Calculated properties

InGa2 (I4/mmm) / PET-MAD-S 1.6 (machine-learned potential) / V/N 20.7 Å³ per atom
CaLaLiIn (P4/nmm) / PET-MAD-S 1.6 (machine-learned potential) / V/N 29.0 Å³ per atom
InAl$_5$As$_3$P$_3$ (P3m1), uniaxial strain ε = -2.25% along [11$\bar{2}$0] / DFT-r2SCAN / V/N 22.2 Å³ per atom
SnPtO$_4$ (Cmmm), +1.5% equibiaxial strain in (100) / SevenNet-l3i5 (machine-learned potential) / V/N 12.3 Å³ per atom
ZrTiIr4Cu2 (P4/mmm), -1% biaxial strain in the (100) plane / DFT-r2SCAN / V/N 14.3 Å³ per atom
YScN$_2$ (C2), +2% equibiaxial strain in (010) / MACE-MPA-0+D3(BJ) (machine-learned potential) / V/N 13.3 Å³ per atom
Li$_7$Ga (P$\bar{1}$) / DFT-HSE06 / V/N 17.8 Å³ per atom
CGeSi (P$\bar{3}$m1) / DFT-r2SCAN / V/N 16.2 Å³ per atom
Sr4OSe3 (P4/mmm) / SevenNet-0 (machine-learned potential) / V/N 28.3 Å³ per atom
Cu$_2$Al$_4$AsPSe$_4$ (C222) / PET-OMAD-S (machine-learned potential) / V/N 21.4 Å³ per atom
LaLuV2O8 (I-4m2) / DFT-r2SCAN / V/N 14.0 Å³ per atom
trigonal NbWMn4 (#164), +3% biaxial strain in the (0001) plane / PET-MAD-S 1.6 (machine-learned potential) / V/N 12.8 Å³ per atom
Pt$_3$Sn (Fm$\bar{3}$m) / OFR2 / V/N 16.4 Å³ per atom; vs expt.: Pt3Sn (Pm-3m): volume = 16.00 Å³/atom (diffraction)
W6AgSe8 (R-3) / DFT-r2SCAN / V/N 21.1 Å³ per atom
cubic Hf$_3$N$_4$ / HISS / V/N 10.7 Å³ per atom; vs expt.: volume = 10.75 Å³/atom (diffraction)
K$_3$RbZnP$_2$ (R3m) / PET-MAD-S 1.6 (machine-learned potential) / V/N 35.2 Å³ per atom